First-principles data

PBEsol run on Cu3LaO12Ru4 (Im-3), S replacing O, 1-in-24 replacement finished: density of states within about 0.4 eV of the Fermi level = 0.757 states/eV per atom
HISS run on Fe2Ge(101) surface (I4/mmm), film 11.3 angstroms in thickness finished: density of states within about 0.2 eV of the Fermi level = 0.237 states/eV per atom, spin polarisation near the Fermi level = -15.50 %, largest spin moment on one atom = 3.152 μB
PBEsol run on Na3LuCl6 (R-3), neutral Lu-on-Na antisite (site 1 of 2), 30-atom cell, from the pure elements finished: defect formation energy = 3.37 eV
PBEsol run on ordered Mg0.8Hg0.2Se0.2Te0.8 (Imm2) finished: energy of formation = -0.72 eV per atom
r²SCAN+D3(BJ) run on Si2Te2I (P-1), sheet, 1 layer finished: computed smallest direct gap = 2.136 eV
PBEsol run on CuMgY (Pbcm) finished: density of states within about 0.4 eV of the Fermi level = 0.707 states/eV per atom
PBEsol run on CoFe3Mn (Cm) (remark: doubtful) finished: volume = 10.0 Å³ per atom
vdW-DF-C09 run on Ni2P2Ta, film with its surfaces parallel to the (11-20) planes, ~15 Å thick, indexed on the ordered crystal's axes, outermost Ni replaced by Co finished: computed band gap = 0.00 eV
HSE06 run on Rb2TeCl6 (I4/m) finished: computed band gap = 3.54 eV [experiment: Rb2TeCl6 (Fm-3m): optical gap 2.38 eV (300 K, diffuse reflectance)]
HISS run on β-B3Si finished: computed widest gap near the Fermi level = 2.514 eV, computed gap between filled and empty levels = 2.514 eV [experiment: band gap 2.0 eV (diffuse reflectance)]
HSE06 run on N2ScY(001) surface (I4_1/amd), film 13.9 angstroms in thickness finished: computed smallest direct gap = 1.033 eV
PBEsol run on ordered Hf0.5Ti0.5S1.25Se0.75 (P3m1), Lu replacing Hf (site 1 of 2), 1-in-8 replacement finished: computed gap between filled and empty levels = 0.000 eV